Simulation summary

Compound & Symmetry & System & measured & Method & Remark & Volume [Å^3/atom] \\
\hline
C5H11NO5 & Cc & at 6 GPa & C5H11NO5 (Cc) at ambient pressure: volume 8.36 Å³/atom (122 K, diffraction) & rVV10 & - & 6.9 \\
FePd$_{2}$ & Pnma & - & - & EAM (force field) & - & 13.8 \\
VMo$_{2}$TaTe$_{8}$ & P3m1 & - & - & rev-vdW-DF2 & - & 25.6 \\
Sn$_{2}$TiTe$_{2}$Se$_{4}$ & C2/m & -1% biaxial strain in the (001) plane & - & rev-vdW-DF2 & - & 26.6 \\
LaZn$_{2}$GaAl & Imm2 & +0.5% biaxial strain in the (001) plane & - & PBEsol & - & 19.3 \\
TiZr$_{3}$S$_{4}$Se$_{4}$ & P3m1 & at 1 GPa & - & rev-vdW-DF2 & - & 22.2 \\
Rb2HfCl4Br2 & C2/m & - & - & LDA & doubtful & 27.1 \\
C$_{2}$H$_{14}$F$_{4}$O$_{5}$SeZr & P$\bar{1}$ & - & - & SevenNet-0+D3(BJ) (machine-learned potential) & - & 9.8 \\